DFT results

Formula  Space group  Case  Functional  Remark  Result  expt.
TaGe2  Fddd  -  GGA-PBEsol  -  volume 16 Å³/atom  TaGe2 (P6222): volume = 15.79 Å³/atom (diffraction)
YCo3B2  P6/mmm  under an applied pressure of 5 GPa  PET-OMat-S (machine-learned potential)  -  volume 11 Å³/atom  YCo3B2 (P6/mmm) at ambient pressure: volume = 11.01 Å³/atom (diffraction)
Y4AsS3  I4/mmm  -  r2SCAN+SOC  -  formation energy -2.2 eV/atom  -
Ba2SnS3  P-3m1  -  DFT-LDA  -  lowest optical phonon at the zone centre (negative if imaginary) 28.08 cm⁻¹  -
Al2Tl2SSe3  P3m1  -2% biaxial strain in the (0001) plane  r²SCAN  -  volume 22 Å³/atom  -
Ti2NbMoN2  Imm2  -  r²SCAN  -  volume 13 Å³/atom  -
InBiTa2O8  P-1  +1.6% equibiaxial strain in (001), other strain components zero  HSE  without LO-TO splitting  highest zone-center phonon 879 cm-1  -
In2BiAs  I-42d  -  GGA-PBEsol  without LO-TO splitting  highest zone-center phonon 206 cm-1  -
AgGaSnO4  I-4  -  rVV10  -  computed smallest direct gap 0.503 eV  -
WN2  P-6m2  +2.4% equibiaxial strain in (10-10), other strain components zero  r²SCAN  -  computed smallest direct gap 1.278 eV  -
Au4Si  I-42m  -  HSE  -  formation energy 0.0 eV/atom  -
CdAt2  R-3m  under an applied pressure of 2 GPa  rVV10  -  lowest optical phonon at the zone centre (negative if imaginary) 41.00 cm⁻¹  -
InGa3Al4As8  R3m  -  DFT-LDA  -  hole mass (harmonic mean over directions) 0.190 m_e  -
CaLaNi  I4mm  -  rSCAN  -  density of states within about 0.2 eV of the Fermi level 1.029 states/eV per atom  -
CaAgCuSi2  I-4m2  under an applied pressure of 3 GPa  r2SCAN-L  -  density of states within about 0.2 eV of the Fermi level 0.278 states/eV per atom  -
PbTi2O5  Pmmn  -  PET-MAD-S 1.6 (machine-learned potential)  -  shear modulus (Hill average) 35.77 GPa; Young's modulus (Hill average) 87.94 GPa; Poisson's ratio (Hill average) 0.229; longitudinal speed of sound in a polycrystal 4.130 km/s; transverse speed of sound in a polycrystal 2.447 km/s; elastic Debye temperature 340.5 K  -